How well do first-principles methods describe RbCd(NO2)3 (R3)?

Volume
- calculated, r²SCAN+rVV10: 13.61 Å³/atom
- calculated, r2SCAN: 14.02 Å³/atom
- calculated, HSE06: 14.53 Å³/atom
- calculated, PBE: 15.16 Å³/atom
- lab: 14.11 Å³/atom (diffraction)